DFT-PBEsol gives Cd2Mg2SSe3 (P3m1) (remark: without LO-TO splitting) a highest Γ-point phonon frequency of 351 1/cm. DFT-PBEsol predicts that Al2 Ga1 N4 Sc1 (P3m1, no. 156) ([0001] axis strained uniaxially by -1%) (remark: without LO-TO splitting) has a highest Γ-point phonon frequency of 763 1/cm. DFT-r2SCAN predicts that scheelite-type yttrium vanadate (-1% (100) biaxial strain) (remark: without LO-TO splitting) has a highest Γ-point phonon frequency of 854 1/cm. Measurements on unstrained YVO4 (I41/a) find a highest zone-centre phonon of 829 cm⁻¹ (Raman). DFT-HSE06 predicts that Al1 B2 Ga1 O7 Sr1 (R3, no. 146) (-1.5% (0001) biaxial strain) (remark: without LO-TO splitting) has a highest Γ-point phonon frequency of 1319 1/cm. DFT-r2SCAN gives B1 Cl2 K1 O3 Zn2 (R32, no. 155) (+0.75% (0001) biaxial strain) (remark: without LO-TO splitting) a highest Γ-point phonon frequency of 1256 1/cm. DFT-r2SCAN gives Al1 Be1 Ga1 Te4 (I-4, no. 82) (remark: without LO-TO splitting) a highest Γ-point phonon frequency of 445 1/cm. DFT-r2SCAN predicts that ferroelectric LiTaO3 (R3c) (remark: without LO-TO splitting) has a highest Γ-point phonon frequency of 918 1/cm. MACE-MPA-0 (machine-learned potential) gives Ga3 Mg2 Si1 Y6 (I4mm, no. 107) (remark: without LO-TO splitting) a highest Γ-point phonon frequency of 212 1/cm. DFT-PBEsol predicts that AuGaTe2 (I-42d) (+3.6% uniaxial strain along [110], other dimensions held) (remark: without LO-TO splitting) has a highest Γ-point phonon frequency of 187 1/cm. DFT-r2SCAN predicts that Al2NP (R3m) (at 10 GPa) (remark: without LO-TO splitting) has a highest Γ-point phonon frequency of 710 1/cm. DFT-r2SCAN gives Al2 As3 Ga4 Sb3 (P3m1, no. 156) (remark: without LO-TO splitting) a highest Γ-point phonon frequency of 342 1/cm. DFT-r2SCAN predicts that Pd2 Pt1 Sc1 (P4/mmm, no. 123) (under 15 GPa pressure) (remark: without LO-TO splitting) has a highest Γ-point phonon frequency of 252 1/cm. DFT-PBEsol gives Al1 Zn3 (C2/m, no. 12) (-2% (010) biaxial strain) (remark: without LO-TO splitting) a highest Γ-point phonon frequency of 307 1/cm. PET-MAD-S 1.6 (machine-learned potential) predicts that Ba1 Mg4 Si1 Sn2 (P4/mmm, no. 123) (remark: without LO-TO splitting) has a highest Γ-point phonon frequency of 290 1/cm. rVV10 predicts that Ge1 I4 Si3 Te4 (P1, no. 1) ((010) biaxial strain, ε∥ = -2.25%, ε⊥ = 0) (remark: without LO-TO splitting) has a highest Γ-point phonon frequency of 459 1/cm. DFT-PBEsol predicts that PtSe (R3m) (+3% biaxial strain in the (0001) plane) (remark: without LO-TO splitting) has a highest Γ-point phonon frequency of 217 1/cm. DFT-r2SCAN gives Cd1 Hg4 S5 (R3m, no. 160) (remark: without LO-TO splitting) a highest Γ-point phonon frequency of 286 1/cm. PET-OMat-S (machine-learned potential) gives Bi1 K2 Mg2 Sb1 (P4mm, no. 99) (remark: without LO-TO splitting) a highest Γ-point phonon frequency of 245 1/cm. DFT-PBEsol predicts that GeSiCSn (P3m1) (remark: without LO-TO splitting) has a highest Γ-point phonon frequency of 693 1/cm. DFT-r2SCAN gives Al5 As1 Sb4 (Cm, no. 8) (remark: without LO-TO splitting) a highest Γ-point phonon frequency of 340 1/cm. PET-OMAD-S (machine-learned potential) predicts that cobalt monogermanide (Pnma, no. 62) (-2% (010) biaxial strain) (remark: without LO-TO splitting) has a highest Γ-point phonon frequency of 307 1/cm. MACE-MPA-0 (machine-learned potential) gives Ag1 Au1 Cl6 (P312, no. 149) ([0001], [1-100] shear strain component = +1.12%) (remark: without LO-TO splitting) a highest Γ-point phonon frequency of 275 1/cm. DFT-r2SCAN predicts that Br1 I2 Li2 Na1 (I4/mmm, no. 139) (under 1 GPa pressure) (remark: without LO-TO splitting) has a highest Γ-point phonon frequency of 192 1/cm. PET-OMat-S (machine-learned potential) gives N2 Nb1 Ti3 (Imm2, no. 44) (remark: without LO-TO splitting) a highest Γ-point phonon frequency of 614 1/cm.